MS-B86bl gives a sheet of W2S2SeTe in Cm (1 layer) (remark: doubtful) an electron affinity (EA) of 3.76 eV.
DFT-r2SCAN gives Al1 B2 Ge1 Hf4 in Amm2 an atomic volume of 17.5 Å^3/atom.
DFT-r2SCAN gives tetragonal CePdAl3 an a-axis length of 4.272 Å, a unit-cell edge length c of 10.68 Å, a mass density of 5.582 g/cm³, an average nearest-neighbour interatomic distance of 2.588 Å and a minimum atomic pair distance r_min of 2.421 Å. In the lab, it shows a = 4.344, c = 10.591 Å (powder X-ray diffraction).
DFT-HSE06 predicts that K1 Li1 O2 Zn1 in C2/m has an a-axis length of 10.80 Å, a b of 3.342 Å, a unit-cell edge length c of 8.237 Å, a mass density of 3.699 g/cm³, an average nearest-neighbour interatomic distance of 2.119 Å and an interaxial angle β in the conventional cell of 120.0 degrees.
PET-OMat-S (machine-learned potential) predicts that a (11-20) slab of Ba1 Ge2 Mg2 Zn2 in R-3m (6.7 Å thick) has a surface energy per unit area of 0.49 J m-2.
DFT-r2SCAN gives the Zn_Ti defect in A15 Ti3Ir (x_Zn = 16.7%) a near-Fermi-level density of states (DOS, window half-width ≈ 0.4 eV) of 0.996 states/eV per atom.
DFT-HSE06 gives a (100) thin film of Ag1 Mg1 Sr6 (~9 Å thick ({110} of the parent tetragonal lattice)) a near-Fermi-level density of states (DOS, window half-width ≈ 0.2 eV) of 0.945 states/eV per atom.
DFT-PBEsol gives a (100) slab of Pt1 Se4 Y5 in I4/mmm (6.0 Å thick) (remark: doubtful) a near-Fermi-level density of states (DOS, window half-width ≈ 0.2 eV) of 0.724 states/eV per atom.
DFT-PBEsol predicts that Bi2 I1 O4 Pr1 in P4/mmm has a near-Fermi-level density of states (DOS, window half-width ≈ 0.4 eV) of 0.748 states/eV per atom, a DOS spin polarization near EF of 94.77 % and a largest on-site spin moment of 1.794 μ_B.
DFT-PBEsol predicts that Cs substituting for Ba (22-fold site) in Ba3In2O6 in I4/mmm (1 in 9) (remark: doubtful) has a M_tot per cell of 0.169 μ_B and a largest on-site spin moment of 0.157 μ_B.
MACE-MPA-0 (machine-learned potential) gives a neutral C vacancy in Mg2Sc6CO in Fm-3m (40-atom cell, from the pure elements) a formation energy of 2.51 eV.
DFT-PBEsol gives Bi2 Cd1 K4 in R-3m an incompressibility of 12 GPa.
HSE03+SOC gives S4 Ta1 Zr1 in P2/m a near-Fermi-level density of states (DOS, window half-width ≈ 0.4 eV) of 0.328 states/eV per atom.
DFT-r2SCAN predicts that the Zn_Bi^{0} defect in Bi2 Pd9 Zn1 in P4/mmm (pure-element reservoirs, 24-atom supercell) has a formation energy of 0.14 eV.
PET-MAD-S 1.6 (machine-learned potential) gives Ga1 Pd2 Sn1 Sr1 in P4/nmm a lowest Γ-point phonon frequency excluding acoustic modes (imaginary reported as negative) of -36.00 1/cm.
rev-vdW-DF2 predicts that F substituting for C (site 1 of 2) in Nb4WC2N3 in P3m1 (1 in 8) (remark: doubtful: it includes the strain energy of another functional's geometry) has a substitutional energy of -1.94 eV.